Simulation summary

At the PBEsol level, CuGaS2 in P63/mmc shows a bulk modulus of 77 GPa. Experiment gives CuGaS2 (I-42d) a bulk modulus of 96 GPa.
At the LDA level, lithium hydroxide in P4/nmm, No. 129 shows a mean electronic relative permittivity of 2.426, a long-wavelength refractive index (mean over directions) of 1.558 and a birefringence (extraordinary less ordinary index) of -0.046. Measurements on it find a refractive index of 1.464 (at 589 nm).
At the revPBE+D3(BJ) level, chalcopyrite zinc germanium phosphide shows a bulk modulus of 87 GPa. In experiments on it, the bulk modulus is 79 GPa (energy-dispersive x-ray diffraction in a diamond anvil cell).
According to PBEsol, Pd₆FeMn in Fm3̄m, No. 225 (keeping the MnFeNi₆ lattice) has a net magnetic moment of 0.98 μB per atom.
At the PBE level, SrLi₄ in P6₃/mmc, No. 194 shows a lattice constant a of 10.57 Å, a lattice constant c of 8.512 Å, a density of 1.395 g/cm³, a mean distance to the nearest neighbour of 3.052 Å, a shortest distance from Sr to its first shell of neighbours of 3.676 Å and a longest distance from Sr to its first shell of neighbours of 4.389 Å.
According to PBEsol, Zn₃Pt₃Ge₂ in Pm, No. 6 (biaxial ε∥ = -1.6%, (001) plane) has a lattice constant a of 5.358 Å, a lattice constant b of 3.906 Å, a lattice constant c of 5.933 Å, a density of 12.39 g/cm³, a mean distance to the nearest neighbour of 2.528 Å and a shortest distance from Ge to its first shell of neighbours of 2.501 Å.
According to SCAN, Ti₂CN in Pmmn, No. 59 has a density of states within about 0.2 eV of the Fermi level of 0.273 states/eV per atom.
According to MACE-MPA-0 (machine-learned potential), ordered SnZr₀.₅Hf₀.₅O₃ in R3m, No. 160 has a volume of 15.2 Å³ per atom.
According to LDA, Tl2Ga2SeTe3 in Fmm2 (+2% biaxial strain in the (100) plane) has an energy relative to the unstrained cell of 4.050 meV/atom and a mean in-plane stress, positive in tension of 1.113 GPa.
According to PBEsol, Y6InGaC2 in Fm-3m has a bulk modulus of 84 GPa.
According to GFN1-xTB (tight binding), ordered Mo₀.₇₅W₀.₂₅S₂ in Imm2, No. 44 (biaxial ε∥ = -2%, (010) plane) (remark: doubtful: it relaxed to a cell whose proportions differ from the given one's by over 8%) has an energy relative to the unstrained cell of 9.046 meV/atom and a mean in-plane stress, positive in tension of -4.267 GPa.
According to PBE, Zr₂LaNaO₆ in Imm2, No. 44 ([010]–[001] shear strain: +1.8%) has a mean distance to the nearest neighbour of 2.158 Å, a shortest distance from La to its first shell of neighbours of 2.366 Å and a longest distance from La to its first shell of neighbours of 2.469 Å.
At the LDA level, Ni₃FeB₂ in Fmm2, No. 42 (+1% uniaxial strain parallel to [010]) (remark: not the ground state) shows a computed band gap of 0.00 eV.
According to PBEsol, an atomically thin sheet of Bi₅SbSeTe₈ (under an in-plane biaxial strain of +1%) has a computed band gap of 0.62 eV.
At the PBE level, AlGaNAs in P3m1, No. 156 shows a density of states within about 0.2 eV of the Fermi level of 0.105 states/eV per atom.
At the PBEsol level, PbZrO3 in Amm2 (remark: doubtful: it includes the strain energy of another functional's geometry) shows an energy relative to the Pm-3m structure of -45.88 meV/atom.
At the r²SCAN+rVV10 level, Pt₂LaSi in R3̄m, No. 166 shows a density of states within about 0.2 eV of the Fermi level of 0.416 states/eV per atom and a mean Fermi velocity of 6.585 10⁵ m/s.
At the r²SCAN level, Mn₂PCl in P3m1, No. 156 (remark: not the ground state) shows a net magnetic moment of 1.75 μB per atom.
At the SevenNet-0 (machine-learned potential) level, Ni₂PtMn in P2/m, No. 10 shows a shear modulus (Hill average) of 53.08 GPa, a Young's modulus (Hill average) of 143.7 GPa, a Poisson's ratio (Hill average) of 0.354, a longitudinal speed of sound in a polycrystal of 4.439 km/s, a transverse speed of sound in a polycrystal of 2.112 km/s and an elastic Debye temperature of 302.2 K.
At the PBE level, La2Ni8GaCu in P-6m2 (remark: doubtful) shows a density of states within about 0.4 eV of the Fermi level of 0.795 states/eV per atom.
At the PBE level, FeB-type hafnium monosilicide in Pnma, No. 62 shows a density of states within about 0.2 eV of the Fermi level of 0.223 states/eV per atom.
At the HSE06@PBE level, ordered RbTa₀.₅Nb₀.₅O₃ in Pmm2, No. 25 shows a computed band gap of 4.12 eV.
According to PBEsol, BiAgBa in P6₃/mmc, No. 194 (under 1.5 GPa) (remark: without LO-TO splitting) has a highest zone-center phonon frequency of 137 cm⁻¹.
At the r²SCAN level, NbScBa₂O₆ in P4/mmm, No. 123 shows a density of 6.002 g/cm³, a mean distance to the nearest neighbour of 2.173 Å, a lattice constant a of 4.116 Å, a lattice constant c of 8.305 Å and a mean distance from the Ba site to its 12 nearest neighbours of 2.926 Å.
At the PBE level, Pd₃Pt₃Fe₂ in P4mm, No. 99 (biaxial ε∥ = -0.75%, (001) plane) shows a computed band gap of 0.00 eV.
At the PET-OMat-S (machine-learned potential) level, WHfO₅ in C2/m, No. 12 (Cm atomic arrangement with 86% mixed pairs) shows a bulk modulus of 190 GPa.
At the PET-OMat-S (machine-learned potential) level, Ag₄NbHfSc₂ in Pmm2, No. 25 shows a lowest optical phonon at the zone centre (negative if imaginary) of 41.89 cm⁻¹.
According to rigid-ion Morse (force field), Mg3Co5O8 in Pm (remark: not the ground state) has a lowest optical phonon at the zone centre (negative if imaginary) of 94.97 cm⁻¹.
According to HSE06@PBE, an atomically thin sheet of SnZnBr₆ has an ionization potential of 7.92 eV.
At the vdW-DF-C09 level, tin(II) bromide in Pnma, No. 62 (biaxial ε∥ = -3.6%, (001) plane) shows a computed smallest direct gap of 2.168 eV. When unstrained SnBr2 (Pnma) is measured, the band gap is 3.4 eV.
According to PBE, Fe₆TbGe₆ in Cmcm, No. 63 has a lattice constant a of 8.176 Å, a lattice constant b of 17.71 Å and a lattice constant c of 5.116 Å. In experiments on Fe6TbGe6 (Cmcm), a = 8.138, b = 17.698, c = 5.126 Å (single crystal, 250 K, single-crystal X-ray diffraction, on the paper's own axes).
At the PBEsol level, Ge5SiN8 in I-4 shows a static dielectric constant of 11.6.